{"formula": "gamma-H₂Mg", "case": "(001)-plane biaxial strain: -1%", "xc": "HSE", "theoretical bandgap [eV]": 4.67}
{"formula": "ordered Mg₀.₂₅Zn₀.₇₅O", "sg": "Pm, no. 6", "expt.": "Mg0.25Zn0.75O (alloy, wurtzite, P63mc): band gap = 3.8 eV (film, 300 K, optical absorption)", "xc": "HSE06@PBE", "theoretical bandgap [eV]": 2.99}